Simulation summary

[r2SCAN+U] monoclinic Sr2FeScO5 in P2_1/c: formation energy = -2.98 eV per atom
[DFT (r2SCAN)] Pd4B in Pm, (001) surface (remark: on the B side of (001), C next to Pd, O to B, at a higher saddle than the lowest, with the bond at 1.60 Å): ETS for CO2 dissociation in r2SCAN = 0.39 eV
[r2SCAN0] CdPd7BrF15 in R3: theoretical Eg = 3.81 eV
[DFT (r2SCAN)] orthorhombic K2Zn3Se4(0 1 0) in Ibam: specific surface energy = 0.34 J/m2
[r2SCAN+rVV10] rhombohedral Y3ThN4 in R-3m: formation energy = -1.96 eV per atom
[DFT (r2SCAN)] triclinic (NH4)3CuAl4(NH3)F16 in P1: theoretical density = 2.67 g/cc, energy relative to the most stable decomposition products = 36 meV atom⁻¹, cohesive energy = 4.25 eV per atom
[DFT (r2SCAN)] ThCr2Si2-type SmNi2As2(1 0 3), without spin polarization: work function = 4.00 eV
[DFT (r2SCAN)] Dy2O3 in P3m1: bulk modulus = 151 GPa; vs experiment: Dy2O3 (Ia-3): bulk modulus = 150.6 GPa (polycrystal, sonic resonance)
[DFT (r2SCAN)] YIrZn in Pnma: formation energy = -0.75 eV per atom
[a learned potential] SrReO4 in Cmcm: ΔE from this crystal to the lowest-energy alternative found by structure search (both optimized with a machine-learned interatomic potential) = -20 meV atom⁻¹
[DFT (r2SCAN)] PdPtAg2 in R-3m: total magnetic moment per atom = 0.00 μ_B/atom
[r2SCAN+rVV10] orthorhombic BiScS3 in Fddd: total magnetic moment per atom = 0.00 μ_B/atom
[DFT (r2SCAN)] monoclinic Hf6CN5 in C2/m: modulus of rigidity = 177 GPa, Young's modulus (Y) = 436 GPa
[DFT (r2SCAN)] Ni2Pd6CuAu3Al6 in Cm: bulk modulus = 166 GPa
[DFT (r2SCAN)] tetragonal Na7EuBe8SiO4(AsO4)7(1 1 2) in I-4 (remark: may be polar): specific surface energy = 0.87 J/m2
[DFT (r2SCAN)] orthorhombic Ir3GeSi2(0 1 0) in Pnma: specific surface energy = 1.83 J/m2